Rh2O3(II)-type Al2O3, Zn_Al defect, substituted fraction x = 1/16
functional: r²SCAN+rVV10
remark: doubtful: the cell isn't fully relaxed
calculated maximum gap around the Fermi energy: 5.860 eV
calculated energy gap between occupied and unoccupied states: 0.071 eV
observed: undoped Al2O3 (α, R-3c): band gap = 8.8 eV (direct)

gamma-GaSe, Re_Ga defect (site 1 of 2), substituted fraction x = 1/14
functional: optB88-vdW
calculated maximum gap around the Fermi energy: 0.513 eV
calculated energy gap between occupied and unoccupied states: 0.513 eV
observed: undoped GaSe (R3m): band gap = 2.0 eV

monoclinic Ag2CdSiSSe3 (Cm)
functional: RS-DDH
calculated maximum gap around the Fermi energy: 1.492 eV
calculated energy gap between occupied and unoccupied states: 1.492 eV

tetragonal Rb2SrCdAs2 (P-4m2)
functional: DFT (LDA)
calculated maximum gap around the Fermi energy: 0.315 eV
calculated energy gap between occupied and unoccupied states: 0.315 eV

monoclinic MnGeCl4 (C2/m), Ge_Mn^{0} defect, 36-atom simulation cell
functional: DD-r²SCANH
calculated maximum gap around the Fermi energy: 4.716 eV
calculated energy gap between occupied and unoccupied states: 4.716 eV
total spin moment per cell: 25 μB
maximum spin magnetic moment on a single atom: 4.613 μB

In4Al3P4As3 (Cm), Ge substituting for P (site 3 of 4), 1 in 12
functional: DFT-r2SCAN
calculated maximum gap around the Fermi energy: 1.065 eV
calculated energy gap between occupied and unoccupied states: 0.000 eV

α-FeSO4
functional: N12
remark: doubtful
calculated maximum gap around the Fermi energy: 0.348 eV

Cd2Zn2SSe3 (Amm2), Hg substituting for Cd, 1 in 8
functional: DFT-HSE06
calculated maximum gap around the Fermi energy: 1.700 eV
calculated energy gap between occupied and unoccupied states: 1.700 eV

trigonal FrK2F3 (P-3m1), Cl_F defect (next to 6 K), x_Cl = 3.7%
functional: WC
calculated maximum gap around the Fermi energy: 4.923 eV
calculated energy gap between occupied and unoccupied states: 4.923 eV

calcium titanate-type MgAl2O4
functional: SCAN+rVV10
calculated maximum gap around the Fermi energy: 6.114 eV
calculated energy gap between occupied and unoccupied states: 6.114 eV

monoclinic CsAgSiAs2 (C2/m), Va_As^{0} defect, 30-atom simulation cell
functional: DFT-HSE06
calculated maximum gap around the Fermi energy: 0.732 eV
calculated energy gap between occupied and unoccupied states: 0.000 eV

tetragonal ordered Hg0.5Zn0.5S (P-4m2), Cd_Hg defect, substituted fraction x = 1/8
functional: DFT-PBEsol
calculated maximum gap around the Fermi energy: 0.581 eV
calculated energy gap between occupied and unoccupied states: 0.581 eV

trigonal TlMnAlF6 (P312)
functional: DFT-PBEsol
calculated maximum gap around the Fermi energy: 2.778 eV
calculated energy gap between occupied and unoccupied states: 2.778 eV

triclinic Ga7NP2As4 (P1)
functional: DFT-HSE06
calculated maximum gap around the Fermi energy: 0.932 eV
calculated energy gap between occupied and unoccupied states: 0.932 eV

Mg7CoGe6O21 (R-3), middle pair
functional: r²SCANh
remark: doubtful
calculated maximum gap around the Fermi energy: 2.540 eV

tetragonal Tl2TiFCl4 (P4/mmm), Va_F^{0} defect, 32-atom simulation cell
functional: DFT-HSE06
remark: doubtful
calculated maximum gap around the Fermi energy: 2.188 eV